A neutral N monovacancy (next to 1 In and 5 Sc) in yttrium scandium indium nitride (YSc6InN8) (#65) (32-atom cell) was studied in GGA-PBE, where its computed widest gap in the density of states around E_F equals 0.230 eV and its computed E_LUMO − E_HOMO equals 0.000 eV.
Within PBE0, potassium molybdenum oxide (K2MoO4) (#227) is found to have a computed widest gap in the density of states around E_F of 6.850 eV and a computed E_LUMO − E_HOMO of 6.850 eV.
Within GGA-PBE, a substitutional Ge impurity at the As site (site 2 of 2) in Al3Ga3P4As2 (#25) (1 in 4) is found to have a computed widest gap in the density of states around E_F of 0.951 eV and a computed E_LUMO − E_HOMO of 0.000 eV.
Within HSE, K2NaCl3 (P-3m1) is found to have a computed widest gap in the density of states around E_F of 6.556 eV and a computed E_LUMO − E_HOMO of 6.556 eV.
A neutral Li interstitial in chalcopyrite LiInTe2 (I-42d) (32-atom cell) was studied in r²SCAN, where its computed widest gap in the density of states around E_F equals 1.541 eV and its computed E_LUMO − E_HOMO equals 0.000 eV. In the lab, undoped LiInTe2 (tetragonal, I-42d) shows a band gap of 1.5 eV (direct).
Within GGA-PBEsol, a substitutional P impurity at the O site in layered α-AlLiO2 (under -0.75% of biaxial strain in the (0001) plane ({111} on the underlying cubic axes), 1 in 14) is found to have a computed widest gap in the density of states around E_F of 4.192 eV and a computed E_LUMO − E_HOMO of 0.000 eV.
A free-standing 2D crystal of SnGeHf2O6 was studied in LDA, where its computed widest gap in the density of states around E_F equals 3.051 eV and its computed E_LUMO − E_HOMO equals 3.051 eV.
Within GGA-PBE, a neutral Sc monovacancy in scandium aluminum nitride (ScAlN2) (#187) (48-atom cell) (remark: doubtful: the moment doesn't fit the electron count, so bands are partly filled on this k-mesh) is found to have a computed widest gap in the density of states around E_F of 2.200 eV and a computed E_LUMO − E_HOMO of 0.000 eV.
Within r²SCAN, a substitutional Pb impurity at the Sn site in orthorhombic SnS (#62) (1 in 16) is found to have a computed widest gap in the density of states around E_F of 1.171 eV and a computed E_LUMO − E_HOMO of 1.171 eV. Measurements on undoped SnS (herzenbergite, Pnma) find a band gap of 1.1 eV (indirect).
Within r²SCAN, CsGeBr2I (#6) is found to have a computed widest gap in the density of states around E_F of 0.592 eV and a computed E_LUMO − E_HOMO of 0.592 eV.
Within PBE+D3(BJ), a substitutional Cd impurity at the Al site (next to 3 P and 1 Sb) in Al2PSb (#25) (1 in 12) is found to have a computed widest gap in the density of states around E_F of 0.215 eV and a computed E_LUMO − E_HOMO of 0.000 eV.
Within GGA-PBEsol, a neutral N monovacancy (next to 3 Si) in GeSi5N8 (#82) (28-atom cell) is found to have a computed widest gap in the density of states around E_F of 1.295 eV and a computed E_LUMO − E_HOMO of 0.000 eV.
Within r²SCAN, a neutral O vacancy in h-MgO (P63/mmc) (32-atom cell) is found to have a computed widest gap in the density of states around E_F of 2.136 eV and a computed E_LUMO − E_HOMO of 2.136 eV. Experimentally, undoped MgO (Fm-3m) has a band gap of 7.7 eV (approximate).
Within HSE06@PBE, a neutral Ga-on-Al antisite defect in gallium aluminum arsenide (Ga5AlAs6) (#146) (48-atom cell) is found to have a computed widest gap in the density of states around E_F of 1.117 eV and a computed E_LUMO − E_HOMO of 1.117 eV.
Within r2SCAN+D3(BJ), a neutral Cl monovacancy in high-pressure rhombohedral KO3Cl (45-atom cell) is found to have a computed widest gap in the density of states around E_F of 2.706 eV and a computed E_LUMO − E_HOMO of 1.818 eV. In experiments on undoped KO3Cl (P21/m), the band gap is 8.0 eV (reflection and photoemission yield spectra).
Mo2W2S3Se5 (#156) was studied in HSEsol, where its computed widest gap in the density of states around E_F equals 1.115 eV and its computed E_LUMO − E_HOMO equals 1.115 eV.
scandium chloride (ScCl3) (#148) was studied in r2SCAN+D3(BJ), where its computed widest gap in the density of states around E_F equals 4.120 eV and its computed E_LUMO − E_HOMO equals 4.120 eV.
Within WC, MgCd2S2Se (P3m1) is found to have a computed widest gap in the density of states around E_F of 1.131 eV and a computed E_LUMO − E_HOMO of 1.131 eV.
Within HSE06@PBE, a neutral Ge-on-Mg antisite defect (site 1 of 2) in SnMg2GeO6 (#146) (40-atom cell) is found to have a computed widest gap in the density of states around E_F of 2.520 eV and a computed E_LUMO − E_HOMO of 2.438 eV.
nickel zinc oxide (Ni3Zn2O8) (#186) was studied in LAK, where its computed widest gap in the density of states around E_F equals 0.612 eV and its computed E_LUMO − E_HOMO equals 0.612 eV.
In substituting for Zn in MgZnTe2 (P3m1) (under -0.8% of biaxial strain in the (0001) plane, 11.1% In) was studied in r2SCANh, where its computed widest gap in the density of states around E_F equals 1.411 eV, its computed E_LUMO − E_HOMO equals 0.058 eV, its total spin moment per cell equals 1 μB and its largest on-site spin moment equals 0.226 μB.
Within LDA, a neutral In interstitial in Ga3InP3As (#1) (32-atom cell) is found to have a computed widest gap in the density of states around E_F of 0.522 eV and a computed E_LUMO − E_HOMO of 0.000 eV.
cristobalite-type BAsO4 (#82) was studied in HSE06@PBE, where its computed widest gap in the density of states around E_F equals 6.307 eV and its computed E_LUMO − E_HOMO equals 6.307 eV.
Within PBE0@PBE, MoWS3Se (#8) is found to have a computed widest gap in the density of states around E_F of 1.876 eV and a computed E_LUMO − E_HOMO of 1.876 eV.